Computed values

crystal, symmetry, system, theory, remark, volume [Å³ per atom], measured
BiAsSb6Se12, No. 6, -0.5% isotropic strain within the (001) plane, PBE+D3(BJ), -, 25.9, -
AlB4N5, Cm, -, rev-vdW-DF2, -, 9.2, -
GdCoNi8Si2, I41/amd, -, PBE+U, -, 12.3, -
NiPtSi, No. 38, -, RPBE, -, 13.6, -
LiCu4PBi2, P4/mmm, -, PBEsol, -, 20.4, -
Pb3Sn3S5Se, Cm, -4.5% biaxial strain in the (001) plane, r2SCAN, -, 26.0, -
ZrSi2O6, No. 21, -, PBE, -, 17.5, -
ZnSn5O6, No. 25, -1% axial strain in the [010] direction, PBE+D3(BJ), -, 17.3, -
ordered HfTa0.5Nb0.5C2, No. 65, -, PBEsol, -, 11.5, -
Ag2SiF6, No. 225, -, PBEsol+D3, -, 12.0, -
InSc2N3, No. 139, +1.5% axial strain in the [110] direction, r2SCAN, -, 12.0, -
ordered W0.5Mo0.5Ge0.75Si1.25, No. 6, +2% axial strain in the [010] direction, MACE-MPA-0 (machine-learned potential), -, 14.4, -
ordered Hf0.5Zr0.5O2, No. 65, +3% axial strain in the [001] direction, PBE, -, 13.0, -
rocksalt NbC, No. 225, -, optB86b-vdW, -, 11.2, volume 11.16 Å³/atom (diffraction)
HfN, P63/mmc, started as P63/mmc, PBE, -, 11.7, HfN (Fm-3m): volume 11.53 Å³/atom (diffraction)
ZnCa4O5, No. 139, +3% axial strain in the [001] direction, PET-MAD-S 1.6+D3(BJ) (machine-learned potential), -, 13.1, -
ordered InSb0.2As0.8, No. 160, -, r2SCAN, -, 29.8, -
In, No. 166, -, PBE, -, 27.9, In (I4/mmm): volume 26.02 Å³/atom (diffraction)
Mg3Mn18Sn7, R3, -, PBE, -, 15.7, -
Ti2NiCoPd2Si2, No. 6, -, PBEsol, -, 13.3, -
fluorite-type Al2Cu, No. 225, -, EAM (force field), -, 17.0, Al2Cu (I4/mcm): volume 14.96 Å³/atom (diffraction)
TaZrHf2O8, No. 38, -4.5% axial strain in the [010] direction, PBEsol, -, 10.7, -
AgZnNiPd, No. 8, -, PBE, -, 14.5, -
IrTi3Si4, No. 6, +1% isotropic strain within the (001) plane, PBE, -, 14.8, -
Ta4MoC5, R-3m, -, r2SCAN, -, 11.0, -
tetragonal WO3, No. 130, -, CHGNet 0.3.0 (machine-learned potential), doubtful: this method may have relaxed the cell to another structure than the given one, 14.5, volume 13.74 Å³/atom (diffraction)
RbLaHfZrO6, Cm, -, SevenNet-l3i5 (machine-learned potential), -, 14.6, -
AlB3N4, No. 160, under 4.5 GPa pressure, PBE, -, 7.0, -
MoRu3, P63/mmc, +3% biaxial strain in the (0001) plane, PBEsol, -, 14.3, -
CSi7, No. 215, -, PET-OMAD-S (machine-learned potential), -, 17.2, -
CsCl-type GaRu, -, -, PBE, -, 13.9, volume 13.64 Å³/atom (diffraction)
CrWO6, No. 103, under 2.5 GPa pressure, PET-OMat-S (machine-learned potential), -, 12.6, -